| compound | space group | expt. | functional | remark | result |
|---|---|---|---|---|---|
| BiInO4 | P2/c | - | hybrid DFT (HSE06) | - | theoretical E<sub>g</sub>^dir 1.11 eV |
| Mg3HgTe4 | I-42m | - | hybrid DFT (HSE06) | - | theoretical E<sub>g</sub>^dir 2.24 eV; theoretical band gap including spin-orbit coupling 1.96 eV |
| SnMgCu<sub>2</sub>Se<sub>4</sub> | I-42m | - | hybrid DFT (HSE06) | - | theoretical E<sub>g</sub>^dir 0.95 eV; theoretical band gap including spin-orbit coupling 0.88 eV |
| In<sub>2</sub>PbO<sub>5</sub> | Cmcm | - | hybrid DFT (HSE06) | - | theoretical E<sub>g</sub>^dir 1.74 eV; theoretical band gap including spin-orbit coupling 1.58 eV |
| MgO | - | band gap 7.5 eV (rocksalt, direct) | DFT (r2SCAN) | - | theoretical E<sub>g</sub>^dir 5.68 eV |
| ordered Mg<sub>0.75</sub>Zn<sub>0.25</sub>Te | P-43m | - | hybrid DFT (HSE06) | - | theoretical E<sub>g</sub>^dir 2.82 eV; theoretical band gap including spin-orbit coupling 2.53 eV |
| CrGeSbO6 | P-421m | - | hybrid DFT (HSE06) | - | theoretical E<sub>g</sub>^dir 2.26 eV; calculated density 6.12 g/cm3; ΔE vs. competing phases 74 meV/atom |
| GaInCu<sub>2</sub>Se<sub>4</sub> | I-42m | - | hybrid DFT (HSE06) | - | theoretical E<sub>g</sub>^dir 0.83 eV; theoretical band gap including spin-orbit coupling 0.75 eV |
| LiNa<sub>3</sub>TeO<sub>5</sub> | P-1 | - | hybrid DFT (HSE06) | - | theoretical E<sub>g</sub>^dir 4.45 eV |
| NbCuCs<sub>2</sub>S<sub>4</sub> | Fddd | - | hybrid DFT (HSE06) | - | theoretical E<sub>g</sub>^dir 3.37 eV; theoretical band gap including spin-orbit coupling 2.97 eV |
| wurtz-stannite SnCdLi<sub>2</sub>S<sub>4</sub> | - | band gap 3.26 eV (powder, diffuse reflectance) | hybrid DFT (HSE06) | - | theoretical E<sub>g</sub>^dir 3.09 eV; theoretical band gap including spin-orbit coupling 3.07 eV; calculated density 3.39 g/cm3; ΔE vs. competing phases -11 meV/atom |
| PbCaTe<sub>2</sub> | R-3m | - | hybrid DFT (HSE06) | - | theoretical E<sub>g</sub>^dir 2.03 eV |
| CuSmS<sub>2</sub> | P3m1 | - | hybrid DFT (HSE06) | 4f levels left out | theoretical E<sub>g</sub>^dir 2.90 eV; theoretical band gap including spin-orbit coupling 2.32 eV |
| BeCd<sub>3</sub>Se<sub>4</sub> | P-43m | - | hybrid DFT (HSE06) | - | theoretical E<sub>g</sub>^dir 2.07 eV; theoretical band gap including spin-orbit coupling 1.94 eV |
| TaLaCa<sub>2</sub>O<sub>6</sub> | Pc | - | hybrid DFT (HSE06) | - | theoretical E<sub>g</sub>^dir 5.91 eV |
| Ca<sub>2</sub>SrF<sub>6</sub> | I4/mmm | - | hybrid DFT (HSE06) | - | theoretical E<sub>g</sub>^dir 9.40 eV; theoretical band gap including spin-orbit coupling 9.23 eV |
| scheelite ThGeO<sub>4</sub> | - | - | hybrid DFT (HSE06) | - | theoretical E<sub>g</sub>^dir 6.12 eV |
| IrNa<sub>4</sub>O<sub>4</sub> | I4/m | - | hybrid DFT (HSE06) | - | theoretical E<sub>g</sub>^dir 2.42 eV |
| TlCa2Cl5 | Cmcm | - | hybrid DFT (HSE06) | - | theoretical E<sub>g</sub>^dir 5.78 eV; theoretical band gap including spin-orbit coupling 5.01 eV |
| InSiS<sub>3</sub> | R-3 | - | hybrid DFT (HSE06) | - | theoretical E<sub>g</sub>^dir 2.96 eV; theoretical band gap including spin-orbit coupling 2.49 eV; calculated density 3.24 g/cm3; ΔE vs. competing phases 43 meV/atom |
| BeCd<sub>3</sub>S<sub>4</sub> | I-42m | - | hybrid DFT (HSE06) | - | theoretical E<sub>g</sub>^dir 2.71 eV |
| YBa<sub>3</sub>B<sub>9</sub>O<sub>18</sub> | P6<sub>3</sub>/m | - | hybrid DFT (HSE06) | - | theoretical E<sub>g</sub>^dir 7.41 eV |
| GaMg<sub>2</sub>AgS<sub>4</sub> | I-42m | - | hybrid DFT (HSE06) | - | theoretical E<sub>g</sub>^dir 3.33 eV; theoretical band gap including spin-orbit coupling 3.24 eV; calculated density 3.31 g/cm3; ΔE vs. competing phases 5 meV/atom |
| Sn<sub>2</sub>BeMgP<sub>4</sub> | I-4 | - | hybrid DFT (HSE06) | - | theoretical E<sub>g</sub>^dir 1.94 eV |